Formula  Symmetry  measured  Method  Calculated bandgap [eV]
Fe2Ti3O8  P43212  -  r²SCAN+U  1.87
Y4C7  P21/c  -  r2SCAN  0.84
MgGaS2Cl  P321  -  HSE06  2.70
Cd4Ta3SbO14  R-3m  -  HSE06  3.59
Rb2Zn2O3  P21/m  -  HSE06  2.95
Y2O2(SO4)  C2/c  -  GW (G₀W₀@r²SCAN)  7.94
Cu16Al16GeTe15S16  P1  -  B3LYP  1.56
BaRh2B2  Fddd  -  r2SCAN  0.00
NaCaSbTe3  Cm  -  HSE06 with spin-orbit coupling  1.25
Ca2Sn  Pnma  band gap 0.9 eV (298 K)  r2SCAN  0.31
ordered Mg0.5Hg0.5As2  C2  -  r2SCAN  0.89
Li4Ba3Si2N6  C2/m  -  r2SCAN  2.00
RbKO  Pnma  -  r2SCAN  2.87
CaSiF6  R-3  -  HSE06  10.15
Na2HgCl4  Fd-3m  -  DD-r²SCANH with spin-orbit coupling  5.62
LiMg2AlS4  Pmn21  -  DD-r²SCANH  6.08
Mg2ZnTe3  Cc  -  DD-r²SCANH with spin-orbit coupling  3.26
Cu2WO4  Pbcn  Cu2WO4 (P1): band gap 1.97 eV (powder, diffuse reflectance)  HSE06  2.97
MgGa2GeN4  P-42m  -  r2SCAN  2.27
AgCuBeSiTe4  P2  -  HSE06+D3  1.62
Os3As2S4  P21/c  -  r2SCAN  0.75
AgNbO3  R3c  AgNbO3 (perovskite): band gap 2.7 eV (approximate value)  HSE06  3.70
CsRb2VSe3S  Pnma  -  G0W0 with spin-orbit coupling  2.85
Sc7IrMo8O32  C2/m  -  r²SCAN+U  0.99